Simulation summary

Crystal; Space group; Case; experiment; Method; Calculated maximum gap around the Fermi energy [eV]; Calculated E_gap (HOMO-LUMO) [eV]
AgInTe2; Pna21; Pb substituting for In, 1 in 8; undoped AgInTe2 (I-42d): band gap = 1.04 eV; DFT-r2SCAN; 0.406; 0.000
Ba4Ti3O10; Fmm2; Hf substituting for Ti (site 1 of 2), 1 in 6; -; TASK; 3.353; 3.353
BiSb3S3Te3; -; Ge substituting for Bi in a sheet, 1 in 4; -; DFT-PBEsol; 0.456; 0.000
orthorhombic BiSbSe₃; Pmn2₁; neutral oxygen in an interstitial position, 40-site supercell; -; HSE06+D3(BJ); 1.329; 1.329